- Pb6S3Se2Te in P4/mmm, at 0.5 GPa: TPSS atomic volume 29 Å3/atom
- hexagonal MoN in P6₃/mmc, -0.8% uniaxial strain along [0001]: PBEsol atomic volume 10 Å3/atom; vs measured: unstrained MoN (P63mc): volume = 10.01 Å³/atom (diffraction)